[DFT (PBEsol)] beta-Ga2O3, +2% biaxial strain parallel to (001) (remark: without LO-TO splitting): highest zone-center phonon frequency = 722 cm-1; vs experiment: unstrained Ga2O3 (monoclinic beta, C2/m): highest zone-centre phonon = 766.7 cm⁻¹ (single crystal, 300 K, Raman scattering)
[DFT-LDA] ordered Mg0.25Cd0.75Se (space group C2/m): volume = 21.2 Å³/atom
[HSE06 hybrid DFT] ordered V3Al0.5Ga0.5 (space group Pm-3), at the lattice parameters of V6AlSn: density of states within about 0.2 eV of the Fermi level = 0.639 states/eV per atom, spin polarisation near the Fermi level = -66.28 %, largest spin moment on one atom = 0.565 μB
[DFT-LDA] BaCa2Bi2 (space group P-3m1): lowest optical phonon at the zone centre (negative if imaginary) = 55.40 cm⁻¹